Calculated properties

Compound	Symmetry	System	observed	Method	Result
monoclinic ScAl$_7$N$_8$	Cm	(001) surface plane	-	r²SCAN	surface energy 2.0 J/m2
Zr2GeTe	R3m	-	-	r²SCAN+rVV10	volume 22 Å³/atom
Mg15TaSi16O48	Cm	-	-	r²SCAN	density 4.29 g/cm³; energy above competing phases 293 meV/atom; cohesive energy 5.81 eV/atom
Mg4CuIn3	P4/mmm	-	-	r²SCAN	net moment 0.0 μB/atom
orthorhombic caesium pentafluorotellurate(IV)	Pnma	(101) surface plane	-	r²SCAN+rVV10	surface energy 0.2 J/m2
tetragonal Nb$_2$S	P4/nmm	-	-	r²SCAN+rVV10	density 7.03 g/cm³; energy above competing phases 33 meV/atom; cohesive energy 6.33 eV/atom; states at Fermi level 0.68 per eV per atom
trigonal PbGe$_2$I$_6$	P$\bar{3}$1m	-	-	r²SCAN+rVV10	net moment 0.0 μB/atom
triclinic Ca$_{16}$MnSn$_{15}$O$_{48}$	P$\bar{1}$	-	-	r²SCANh	energy of formation -2.5 eV/atom
hexagonal CaPd$_5$	P6/mmm	-	volume = 16.15 Å³/atom (diffraction)	r²SCAN	volume 18 Å³/atom
brookite TiO2	Pbca	-	-	a fit to the RPA's screening (on r²SCAN's bands)	inverse range of the screening 1.42 Å⁻¹
Hf3Co2Zn3	Cmcm	(001) surface	-	r²SCAN	work function 4.3 eV
Mg3NiO4	I4/mmm	-	-	r²SCAN+U	largest atomic moment 1.66 μB; magnetisation 0.00 T; lead of parallel spins over the best other order -93 meV per magnetic atom